First-principles data

Crystal, Symmetry, Functional, Remark, Result, expt.
beta-digallium triselenide, "Cc, monoclinic", DFT-PBE, -, lattice parameter a 6.811 Å; cell length b 12.007 Å; length of lattice vector c 6.768 Å; angle between the a and c axes 108.51 degrees, "a = 6.66 Å (diffraction structure determination, on the paper's own axes)"
Mn2Al3Si3O11(OH)3, P21/m, DFT-HSE06, -, E_f -2.52 eV/atom, -
scheelite strontium tungstate, -, rev-vdW-DF2, -, atomic volume 14.7 Å³/atom, -
K4Nb2S11, "Pca21, orthorhombic", rev-vdW-DF2, -, atomic volume 25.6 Å³/atom, "volume = 25.87 Å³/atom (293 K, diffraction)"
KOs2O6, "Fd-3m, cubic", DFT-PBE, -, E_f -1.21 eV/atom, -
hexagonal Mn5Si3, -, r2SCAN+rVV10, -, cohesive energy (Ec) 4.37 eV/atom, -
full-Heusler Ni2NbGa, -, DFT-r2SCAN, -, E_f -0.36 eV/atom, -
2D layered perovskite cesium antimony iodide, -, B3LYP, -, calculated minimum direct energy gap 2.67 eV, -
monoclinic molybdenum dioxide, "P21/c, monoclinic", optB88-vdW, -, E_f -2.20 eV/atom, formation enthalpy = -588.9 kJ/mol (298 K)
PbCu2O2, "C2/c, monoclinic", optB86b-vdW, -, E_f -0.78 eV/atom, -
Ti4Ni2O, "Fd-3m, cubic", RPBE, in its own antiferromagnetic order, magnetic moment per atom 0.00 μB/atom, -
half-Heusler ErPdBi, -, r2SCAN0, -, lattice parameter a 6.600 Å, "a = 6.595 Å (300 K, powder X-ray diffraction)"